First-principles data

1. Mn3B7O13F in R3c, no. 161: r2SCAN+U mean atomic volume 9.6 Å³/atom
2. V-Mo-Cr compound V3MoCr2 in P4/mmm, no. 123: r2SCAN mean atomic volume 13.3 Å³/atom
3. tungsten boride (WB4) in P63/mmc, no. 194: r2SCAN mean atomic volume 8.3 Å³/atom
4. Ag2Zn6Al in C2/c: r2SCAN mean atomic volume 15.7 Å³/atom
5. MgHfZr2 in R-3m: r2SCAN mean atomic volume 23.1 Å³/atom
6. NH4NaSO4·2H2O in P212121: r2SCAN+rVV10 mean atomic volume 9.2 Å³/atom
7. Ba6N3H2I in P-3m1, no. 164: r2SCAN+rVV10 mean atomic volume 26.1 Å³/atom
8. francium thallium hydride (FrTlH) in R-3m, no. 166: r2SCAN+rVV10 mean atomic volume 33.0 Å³/atom
9. Er-Ga compound ErGa6 in P4/nbm, no. 125: r2SCAN mean atomic volume 18.6 Å³/atom
10. C6H10ClNO in C2/c, no. 15: r2SCAN+rVV10 mean atomic volume 9.1 Å³/atom [experiment: volume = 9.79 Å³/atom (293 K, diffraction)]
11. Y-Rh-Ir compound Y4Rh3Ir in P4/mmm, no. 123: r2SCAN mean atomic volume 19.9 Å³/atom
12. Ba-Ir-Zn-Sn compound Ba2IrZn3Sn4 in P-4m2, no. 115: r2SCAN mean atomic volume 25.0 Å³/atom